Calculations on solid hydrogen peroxide (HO) with r2SCAN+D3(BJ) yield a volume of 7.4 Å³/atom. Measurements on it find a volume of 8.24 Å³/atom (diffraction).
Calculations on InB$_{2}$AlSb$_{4}$ in R3m with DFT-r2SCAN yield a volume of 24.9 Å³/atom.
Calculations on Co$_{7}$Ga in Fm$\bar{3}$m with PET-OMat-S (machine-learned potential) yield a volume of 11.2 Å³/atom.
With LAK, we obtain for pyrite-type MgO$_{2}$ a volume of 9.4 Å³/atom.
With r2SCAN+SOC, we obtain for In5AlAs2Sb4 in P3m1 (+2% biaxial strain in the (0001) plane) a volume of 32.8 Å³/atom.
Calculations on Ba$_{2}$AgAu$_{4}$Sb$_{3}$ in P$\bar{4}$m2 with PET-OMAD-S (machine-learned potential) yield a volume of 25.2 Å³/atom.
With r2SCAN+D3(BJ)-ATM+SOC, we obtain for WHfSi2 in Imm2 a volume of 15.9 Å³/atom.
With DFT-PBEsol, we obtain for Ga$_{3}$AlN$_{4}$ in I$\bar{4}$2m (+1.2% (001) biaxial strain) a volume of 11.3 Å³/atom.
With DFT (LDA), we obtain for Ag2ZnTiTe4 in I-4 a volume of 29.2 Å³/atom.
Calculations on TiTe3 in P21/m with rVV10 yield a volume of 28.3 Å³/atom.
Calculations on scheelite-type SrZnF$_{4}$ with vdW-DF2 yield a volume of 15.5 Å³/atom. Experimentally, it has a volume of 14.42 Å³/atom (diffraction).
Calculations on Ca$_{2}$Zn$_{2}$Al in Immm with PET-MAD-S 1.6 (machine-learned potential) yield a volume of 22.8 Å³/atom.
With DFT-r2SCAN, we obtain for Rb$_{2}$NaInF$_{6}$ in I4/m (+1.2% (110) biaxial strain) (remark: doubtful) a volume of 16.5 Å³/atom.
Calculations on rock-salt PbSe in Fm-3m with AM05 yield a volume of 29.2 Å³/atom. Experiment gives PbSe (Fm-3m) a volume of 28.67 Å³/atom (298 K, diffraction).
Calculations on Ti3C2V in P63/mmc with DFT-HSE06 yield a volume of 12.2 Å³/atom.
With mBEEF, we obtain for MnP-type PtSi (+2% [001] uniaxial strain) a volume of 14.7 Å³/atom. Measurements on unstrained PtSi (Pnma) find a volume of 14.95 Å³/atom (diffraction).
Calculations on Mg$_{2}$Hg$_{4}$TeSe$_{5}$ in Cm with PET-OMat-S (machine-learned potential) yield a volume of 30.5 Å³/atom.
With DFT-HSE06, we obtain for MgCd$_{3}$OTe$_{3}$ in Pm a volume of 28.9 Å³/atom.
With DFT-PBEsol, we obtain for BeZn3SeS3 in Pmm2 a volume of 18.6 Å³/atom.
With PET-OMat-S (machine-learned potential), we obtain for La$_{2}$PtAu in P4/mmm a volume of 25.8 Å³/atom.
With AM05, we obtain for RuPtO$_{4}$ in Cmmm (-2.4% (001) biaxial strain) a volume of 10.3 Å³/atom.
Calculations on Pt$_{2}$CdGa$_{2}$ in P$\bar{3}$m1 with WC yield a volume of 17.7 Å³/atom.
With SCAN, we obtain for Sr$_{2}$Mg$_{2}$SiGe in P4mm (-1.5% [110] uniaxial strain) a volume of 25.6 Å³/atom.
Calculations on SnGe in F$\bar{4}$3m with rSCAN yield a volume of 28.7 Å³/atom.
With MACE-MPA-0 (machine-learned potential), we obtain for Co4CuAgAl2 in Cmmm a volume of 12.5 Å³/atom.
Calculations on NbLiCu$_{4}$ in F$\bar{4}$3m with DFT-HSE06 yield a volume of 13.4 Å³/atom.
With optB88-vdW, we obtain for In2Ga2As3Sb in Cmm2 a volume of 28.6 Å³/atom.
With PET-OMAD-S (machine-learned potential), we obtain for Ti$_{2}$RhAl$_{3}$ in P3m1 a volume of 15.6 Å³/atom.
With HISS, we obtain for TaAu$_{4}$ in I4/m a volume of 17.1 Å³/atom.
With DFT-r2SCAN, we obtain for Ag5Al in P4/mmm (at 1.5 GPa) a volume of 16.7 Å³/atom.
Calculations on Sc$_{2}$SbAsO$_{6}$ in R3m (+0.8% (10$\bar{1}$0) biaxial strain) with DFT (LDA) yield a volume of 14.0 Å³/atom.
With GFN1-xTB (tight binding), we obtain for Ge$_{3}$Si in P$\bar{4}$m2 (pressure: 6 GPa) a volume of 22.2 Å³/atom.